* Ti3VO6 (Pm), +2% uniaxial strain along [010]: DFT (PBEsol) magnetization M 0.0 μB/atom
* Ga3AlN4 (P3m1), +1% biaxial strain in the (0001) plane: DFT (PBEsol) computed Eg (direct) 2.512 eV [measured: Ga3AlN4 (alloy, P63mc): band gap 3.95 eV (film, 106 nm, 300 K, spectroscopic ellipsometry)]
* HgZn3Se2Te2 (Pmm2), +1% uniaxial strain along [100]: DFT (PBEsol) lowest zone-center optical phonon frequency (negative if imaginary) 23.61 1/cm
* ZrSi5N8 (R-3m): MACE-MPA-0 (machine-learned potential) lowest zone-center optical phonon frequency (negative if imaginary) 114.5 1/cm
* monoclinic InSe (C2/m): PET-MAD-S 1.6+D3(BJ) (machine-learned potential) (remark: doubtful: it relaxed to a cell whose proportions differ from the given one's by over 8%; without LO-TO splitting) highest Γ-point phonon frequency 228 1/cm [measured: InSe (gamma (layered), R3m): highest zone-centre phonon 227 cm⁻¹ (Raman)]
* CdGeO3 (R-3c), +1% biaxial strain in the (0001) plane: MACE-MPA-0 (machine-learned potential) average volume per atom 11 A^3/atom [measured: unstrained CdGeO3 (C2/c): volume 12.98 Å³/atom (diffraction)]
* AgAuF4 (I4/mcm): DFT (PBE) crystal density 6.645 g/cm³, unit-cell parameter a 5.899 Å, length of lattice vector c 10.94 Å, average nearest-neighbor distance at the 8-coordinate Ag site 2.572 Å [measured: a = 5.791, c = 10.817 Å (diffraction)]
* HfTiSe4 (P2_1/m), P21/m order with 50% unlike pairs: DFT (PBE) unit-cell parameter a 6.833 Å, lattice parameter b 3.857 Å, length of lattice vector c 10.62 Å, crystal density 6.759 g/cm³, nearest-neighbor distance averaged over all atoms 2.633 Å, β (conventional cell) 107.8 degrees
* BaHfZn2 (P4/mmm), +2% uniaxial strain along [110]: DFT (PBEsol) (remark: doubtful) mean magnitude of the group velocity on the Fermi surface 4.032 10⁵ m/s, E_strain 2.559 meV/atom
* PbMgSSe (Pmm2): DFT (PBE) average volume per atom 31 A^3/atom
* RbMgF3 (Pm-3m): DFT (PBE) electron effective mass m* 0.47 m₀
* Cu2NiSn (Pmmn), +4.5% biaxial strain in the (001) plane, other dimensions held: DFT (PBE) average DOS within approximately ±0.2 eV of the Fermi level 0.505 states/eV per atom, E_strain 42.73 meV/atom, average in-plane stress (tensile positive) 9.335 GPa
* FeCoNi (P3m1), +3% uniaxial strain along [0001], other dimensions held: DFT (r2SCAN) magnetization M 1.8 μB/atom [measured: unstrained Fe0.3333Co0.3333Ni0.3333 (alloy, Fm-3m): saturation moment per atom 1.7 μB (5 K, SQUID magnetometry)]
* ZrTi2S6, 2D slab: vdW-DF-cx valence band maximum below the vacuum level 6.0 eV
* HfSiC2 (P63mc): HSE03 computed VBM–CBM gap 1.5 eV
* InGa2AlSe6 (R3), -3% uniaxial strain along [0001]: DFT-LDA (remark: doubtful: the k-mesh, or the interpolation on it, may be too coarse) average DOS within approximately ±0.2 eV of the Fermi level 0.012 states/eV per atom
* Mo2Se3Te (P3m1), +1% uniaxial strain along [11-20], other dimensions held: PBE+D3(BJ) (remark: doubtful) electron effective mass m* 0.53 m₀
* Ag2S (Pn-3m): DFT (PBEsol) crystal density 5.441 g/cm³, nearest-neighbor distance averaged over all atoms 2.307 Å, unit-cell parameter a 5.328 Å, average nearest-neighbor distance at the 2-coordinate Ag site 2.307 Å [measured: Ag2S (P21/c): density 7310 kg/m³]
* NbW3S8 (Pmm2), +3.6% biaxial strain in the (010) plane: DFT-LDA average DOS within approximately ±0.4 eV of the Fermi level 0.215 states/eV per atom
* PtCo3Si4 (R3): GFN1-xTB (tight binding) lowest zone-center optical phonon frequency (negative if imaginary) 92.84 1/cm
* Sb2S3 (R-3m), -0.5% biaxial strain in the (0001) plane: PBE+D3(BJ) computed Eg (direct) 0.226 eV [measured: unstrained Sb2S3 (Pnma): smallest direct gap 1.72 eV (single crystal, optical absorption)]
* LiIn (Fd-3m): DFT (PBEsol) (remark: without LO-TO splitting) highest Γ-point phonon frequency 285 1/cm
* Ruddlesden–Popper Li2SrNb2O7 (Cmcm), -0.75% biaxial strain in the (001) plane: PET-OMat-S (machine-learned potential) average volume per atom 12 A^3/atom [measured: unstrained Li2SrNb2O7 (Cmcm): volume 11.74 Å³/atom (diffraction)]
* ScPb2AsO6 (Imm2): RPBE (remark: doubtful) hole effective mass mh* harmonically averaged over directions 0.584 m₀
* TiO2 (P4_2/nmc): r2SCAN0 computed VBM–CBM gap 5.1 eV [measured: TiO2 (anatase, I41/amd): band gap 3.15 eV]
* BaCaMg4Bi4 (P2/m): DFT (PBE) electron effective mass m* 0.05 m₀
* half-Heusler ScNiBi: hybrid DFT (HSE06) computed VBM–CBM gap 0.3 eV
* Ga6Se2Te7 (C2/m): rev-vdW-DF2 average volume per atom 26 A^3/atom
* RuCoSi4 (P4/mmm): DFT (PBE) unit-cell parameter a 3.760 Å, length of lattice vector c 5.911 Å, crystal density 5.413 g/cm³, nearest-neighbor distance averaged over all atoms 2.337 Å, minimum first-shell coordination distance d_min of Si 2.308 Å, first-shell Si bond distance (max.) 2.679 Å
* NaBiF4 (R-3m): DFT-LDA (remark: doubtful) electron effective mass m* 1.38 m₀
* YGa2AlN4 (Pm): PET-OMat-S (machine-learned potential) average volume per atom 13 A^3/atom
* SnGeSeTe (P4/mmm): PET-OMAD-S (machine-learned potential) lowest zone-center optical phonon frequency (negative if imaginary) -116.8 1/cm